First-principles data

r2SCAN+rVV10 run on beta-bismuth tantalate (1-20) finished: surface energy = 1.02 J/m2
HSE06 run on Sm2(CN2)3 in C2/m (remark: 4f levels left out) finished: calculated lowest direct bandgap = 3.72 eV, calculated SOC-corrected band gap = 3.57 eV
r²SCAN run on Mn2Pd3 (010) in Cmmm finished: work function Φ = 4.43 eV
r2SCAN+rVV10 run on Pd4Se (110) in P-42_1c finished: surface energy = 1.49 J/m2
PBEsol run on Sc5Se6 in C2/m, compare: mixture finished: band gap calculated with the PBEsol functional = 0.00 eV
r2SCAN+rVV10 run on LiInS2 (lithium thioindate) in R-3m finished: ρ = 4.16 g/cm³, E_hull (compound itself excluded from the hull) = 11 meV atom⁻¹, cohesive energy per atom = 3.71 eV atom⁻¹; vs expt.: LiInS2 (Pna21): density 3.52 g/cm³ (single crystal, as-grown, yellowish)
r2SCAN+rVV10 run on Cu2Ga2TeS3 in C2 finished: heat of formation = -0.57 eV atom⁻¹
r²SCAN run on D019 Zr3Al finished: cell volume per atom = 21.1 Å³/atom; vs expt.: Zr3Al (Pm-3m): volume 21.18 Å³/atom (diffraction)